| Crystal | Space group | Case | Functional | Remark | Result | measured |
|---|---|---|---|---|---|---|
| Cs2AgBiBr6 | P4/mmm, tetragonal | +3% uniaxial strain parallel to [100] | PBEsol | - | lattice constant c 11.33 angstrom; ρ_calc 4.819 g/cm^3; mean NN distance 2.982 angstrom; smallest first-neighbour distance of silver 2.790 angstrom; longest Ag bond length in the first coordination shell 2.895 angstrom; mean transverse normal strain -0.691 % | - |
| Co4GaGe3 | R3, rhombohedral | ε_biax = +2% in the (11-20) plane | PBEsol | - | lattice constant c 8.171 angstrom; ρ_calc 8.833 g/cm^3; mean NN distance 2.358 angstrom; smallest first-neighbour distance of gallium 2.412 angstrom; longest Ga bond length in the first coordination shell 2.880 angstrom; relative change in the (11-20) interplanar spacing -1.627 % | - |
| AgIn | P-6m2 | -1% uniaxial strain along [11-20] | PBEsol | - | lattice constant c 4.530 angstrom; ρ_calc 9.290 g/cm^3; mean NN distance 2.915 angstrom; smallest first-neighbour distance of indium 2.915 angstrom; longest In bond length in the first coordination shell 3.199 angstrom; mean transverse normal strain 0.435 % | - |
| NbW2Ge3Si3 | I4mm, tetragonal | ε_biax = -2% in the (100) plane | r2SCAN | - | lattice constant c 23.86 angstrom; ρ_calc 9.882 g/cm^3; mean NN distance 2.619 angstrom; smallest first-neighbour distance of tungsten 2.609 angstrom; longest W bond length in the first coordination shell 2.693 angstrom; relative change in the (100) interplanar spacing 1.575 % | - |
| ordered ZnSe0.5Te0.5 | P3m1, trigonal | ε_biax = -1% in the (10-10) plane | PBE | - | lattice constant c 6.846 angstrom; ρ_calc 5.339 g/cm^3; mean NN distance 2.523 angstrom; smallest first-neighbour distance of tellurium 2.616 angstrom; longest Te bond length in the first coordination shell 2.660 angstrom; relative change in the (10-10) interplanar spacing 0.772 % | - |
| RuCo3Si4 | R3 | -4.5% uniaxial strain along [1-100] | PBEsol | - | lattice constant c 7.908 angstrom; ρ_calc 7.343 g/cm^3; mean NN distance 2.287 angstrom; smallest first-neighbour distance of ruthenium 2.316 angstrom; longest Ru bond length in the first coordination shell 2.835 angstrom; mean transverse normal strain 1.395 % | - |
| Pb2F2ClBr | P4mm, tetragonal | -3% uniaxial strain parallel to [100] | PBE | - | lattice constant c 7.990 angstrom; ρ_calc 6.998 g/cm^3; mean NN distance 2.741 angstrom; smallest first-neighbour distance of lead 2.514 angstrom; longest Pb bond length in the first coordination shell 2.612 angstrom; mean transverse normal strain 1.567 % | - |
| ordered Ba0.5Sr0.5TiO3 | P4/mmm, tetragonal | ε_biax = +2.4% in the (100) plane | PBE | - | lattice constant c 8.164 angstrom; ρ_calc 5.285 g/cm^3; mean NN distance 2.163 angstrom; smallest first-neighbour distance of titanium 1.964 angstrom; longest Ti bond length in the first coordination shell 2.091 angstrom; relative change in the (100) interplanar spacing -1.537 % | - |
| Fe4CoPt5 | P4/mmm, tetragonal | -1.5% uniaxial strain parallel to [100] | PBEsol | - | lattice constant c 18.75 angstrom; ρ_calc 15.79 g/cm^3; mean NN distance 2.634 angstrom; smallest first-neighbour distance of platinum 2.631 angstrom; longest Pt bond length in the first coordination shell 2.677 angstrom; mean transverse normal strain 0.369 % | - |
| Ti3Nb2Al3 | P63/mcm | +1.5% biaxial strain in the (10-10) plane | PBEsol | - | lattice constant c 5.243 angstrom; ρ_calc 4.958 g/cm^3; mean NN distance 2.651 angstrom; smallest first-neighbour distance of titanium 2.649 angstrom; longest Ti bond length in the first coordination shell 3.376 angstrom; relative change in the (10-10) interplanar spacing -1.593 % | - |
| ordered In0.75Ga0.25As0.5Sb0.5 | R3m, rhombohedral | -0.5% uniaxial strain parallel to [11-20] | PBE | - | lattice constant c 43.79 angstrom; ρ_calc 5.344 g/cm^3; mean NN distance 2.688 angstrom; smallest first-neighbour distance of gallium 2.685 angstrom; longest Ga bond length in the first coordination shell 2.719 angstrom; mean transverse normal strain 0.146 % | - |
| CuZr | Cm, monoclinic | ε_biax = +2% in the (010) plane | PBEsol | doubtful | lattice constant c 5.492 angstrom; smallest first-neighbour distance of zirconium 2.700 angstrom; longest Zr bond length in the first coordination shell 3.374 angstrom | - |
| ZrCl3 | P63/mcm, hexagonal | ε_biax = -2.4% in the (10-10) plane | PBE+D3(BJ) | - | lattice constant c 5.854 angstrom; ρ_calc 3.300 g/cm^3; mean NN distance 2.530 angstrom; smallest first-neighbour distance of zirconium 2.527 angstrom; longest Zr bond length in the first coordination shell 2.533 angstrom; relative change in the (10-10) interplanar spacing 1.260 % | unstrained ZrCl3 (phase not stated): density = 3 g/cm³ (291 K); unstrained ZrCl3 (β, P63/mcm): a = 6.384, c = 6.134 Å |
| ordered W0.5Mo0.5Al5 | P312, trigonal | +2% uniaxial strain parallel to [11-20] | PBEsol | - | lattice constant c 8.800 angstrom; ρ_calc 4.956 g/cm^3; mean NN distance 2.735 angstrom; smallest first-neighbour distance of molybdenum 2.731 angstrom; longest Mo bond length in the first coordination shell 2.858 angstrom; mean transverse normal strain -0.391 % | - |
| Sb2Te3 | R-3m | -1.5% uniaxial strain along [11-20] | PBE+D3(BJ) | - | lattice constant c 29.99 angstrom; ρ_calc 6.648 g/cm^3; mean NN distance 3.027 angstrom; smallest first-neighbour distance of antimony 2.997 angstrom; longest Sb bond length in the first coordination shell 3.149 angstrom; mean transverse normal strain 0.498 % | unstrained Sb2Te3 (R-3m): density = 6.49 g/cm³; unstrained Sb2Te3 (tetradymite type, R-3m): a = 4.264, c = 30.453 Å |
| YIn2GaO6 | R3, rhombohedral | -2% uniaxial strain parallel to [1-100] | PBE | - | lattice constant c 14.63 angstrom; ρ_calc 6.367 g/cm^3; mean NN distance 2.073 angstrom; smallest first-neighbour distance of gallium 1.967 angstrom; longest Ga bond length in the first coordination shell 2.158 angstrom; mean transverse normal strain 0.732 % | - |
| ScGa3O6 | R3, rhombohedral | +2.25% uniaxial strain parallel to [11-20] | PBE | - | lattice constant c 13.77 angstrom; ρ_calc 5.481 g/cm^3; mean NN distance 1.964 angstrom; smallest first-neighbour distance of gallium 1.941 angstrom; longest Ga bond length in the first coordination shell 2.186 angstrom | - |
| WReSe4 | P-6m2, hexagonal | at 1 gigapascals | PBE+D3(BJ) | doubtful | lattice constant c 12.58 angstrom | - |
| BiNb2Ge2Sb | P4mm, tetragonal | ε_biax = +0.8% in the (100) plane | PBEsol | - | lattice constant c 8.349 angstrom; ρ_calc 9.406 g/cm^3; mean NN distance 2.760 angstrom; smallest first-neighbour distance of germanium 2.645 angstrom; longest Ge bond length in the first coordination shell 2.754 angstrom; relative change in the (100) interplanar spacing -0.586 % | - |
| ordered Ba0.5Ca0.5F2 | R-3m, rhombohedral | ε_biax = +0.75% in the (11-20) plane | PBEsol | - | lattice constant c 20.11 angstrom; ρ_calc 4.258 g/cm^3; mean NN distance 2.410 angstrom; smallest first-neighbour distance of barium 2.598 angstrom; longest Ba bond length in the first coordination shell 2.674 angstrom; relative change in the (11-20) interplanar spacing -0.902 % | - |
| ordered Hf0.4Ti0.6N | I4/mmm, tetragonal | +2.25% uniaxial strain parallel to [100] | PBEsol | - | lattice constant c 21.58 angstrom; ρ_calc 9.150 g/cm^3; mean NN distance 2.099 angstrom; smallest first-neighbour distance of titanium 2.032 angstrom; longest Ti bond length in the first coordination shell 2.233 angstrom; mean transverse normal strain -0.556 % | - |
| Cs4BiTaF12 | P-3m1, trigonal | -3% uniaxial strain parallel to [1-100] | PBE | doubtful | lattice constant c 11.02 angstrom | - |
| CdInAlO4 | R3m, rhombohedral | ε_biax = +1.6% in the (11-20) plane | PBEsol | - | lattice constant c 27.43 angstrom; ρ_calc 6.059 g/cm^3; mean NN distance 2.010 angstrom; smallest first-neighbour distance of oxygen 1.863 angstrom; longest O bond length in the first coordination shell 2.245 angstrom; relative change in the (11-20) interplanar spacing -1.696 % | - |
| B2NP | P-6m2, hexagonal | - | rev-vdW-DF2 | doubtful | lattice constant c 6.671 angstrom | - |
| ordered SrHf0.5Ti0.5O3 | P4/mmm, tetragonal | -0.5% uniaxial strain parallel to [100] | r2SCAN | - | lattice constant c 4.034 angstrom; ρ_calc 6.415 g/cm^3; mean NN distance 2.141 angstrom; smallest first-neighbour distance of oxygen 1.946 angstrom; longest O bond length in the first coordination shell 2.049 angstrom; mean transverse normal strain 0.126 % | - |
| α-TeO2 | P41212 | +1.5% biaxial strain in the (100) plane | PBEsol | - | lattice constant c 7.559 angstrom; ρ_calc 6.043 g/cm^3; mean NN distance 1.915 angstrom; smallest first-neighbour distance of oxygen 1.915 angstrom; longest O bond length in the first coordination shell 2.131 angstrom; relative change in the (100) interplanar spacing -1.633 % | unstrained TeO2 (paratellurite, P41212): a = 4.796, c = 7.626 Å (single crystal), density = 5.99 g/cm³ (298 K) |
| ordered Sr0.5Ca0.5RuO3 | I-42m, tetragonal | +1% uniaxial strain parallel to [100] | r2SCAN | - | lattice constant c 7.619 angstrom; ρ_calc 5.966 g/cm^3; mean NN distance 2.059 angstrom; smallest first-neighbour distance of strontium 2.500 angstrom; longest Sr bond length in the first coordination shell 3.036 angstrom; mean transverse normal strain -0.318 % | - |
| Dion–Jacobson layered perovskite CsLaNb2O7 | - | +1% uniaxial strain parallel to [100] | PBE | - | lattice constant c 11.44 angstrom; ρ_calc 5.311 g/cm^3; mean NN distance 2.127 angstrom; smallest first-neighbour distance of oxygen 1.785 angstrom; longest O bond length in the first coordination shell 2.249 angstrom; mean transverse normal strain -0.231 % | unstrained CsLaNb2O7 (P4/mmm): a = 3.908, c = 11.16 Å (296 K, diffraction) |
| YbC6 | P63/mmc | -2.25% biaxial strain in the (0001) plane | PBEsol | doubtful | lattice constant c 8.901 angstrom; ρ_calc 5.912 g/cm^3; smallest first-neighbour distance of ytterbium 2.634 angstrom; longest Yb bond length in the first coordination shell 2.634 angstrom; relative change in the (0001) interplanar spacing 2.055 % | unstrained YbC6 (stage-1 graphite intercalation compound, A-alpha-A-beta stacking, P63/mmc): a = 4.32, c = 9.14 Å |
| Tl3AsSe3 | R3m, rhombohedral | ε_biax = -2% in the (10-10) plane | PBE | - | lattice constant c 7.130 angstrom; ρ_calc 7.086 g/cm^3; mean NN distance 2.726 angstrom; smallest first-neighbour distance of selenium 2.425 angstrom; longest Se bond length in the first coordination shell 2.433 angstrom; relative change in the (10-10) interplanar spacing 2.502 % | unstrained Tl3AsSe3 (R3m): a = 9.87, c = 7.094 Å (diffraction), density = 7.7 g/cm³ |
| In2GaP2As | P3m1, trigonal | ε_biax = +2% in the (10-10) plane | PBEsol | - | lattice constant c 10.31 angstrom; ρ_calc 4.801 g/cm^3; mean NN distance 2.506 angstrom; smallest first-neighbour distance of arsenic 2.478 angstrom; longest As bond length in the first coordination shell 2.593 angstrom; relative change in the (10-10) interplanar spacing -1.442 % | - |
| rutile VO2 | P42/mnm | +3% uniaxial strain along [100] | PBEsol | - | lattice constant c 2.793 angstrom; ρ_calc 4.746 g/cm^3; mean NN distance 1.906 angstrom; smallest first-neighbour distance of vanadium 1.906 angstrom; longest V bond length in the first coordination shell 1.932 angstrom; mean transverse normal strain -1.222 % | unstrained VO2 (C4 (rutile type), P42/mnm): density = 4.65 g/cm³; unstrained VO2 (tetragonal VO2(R), P42/mnm): a = 4.554, c = 2.856 Å (above the 68 C transition) |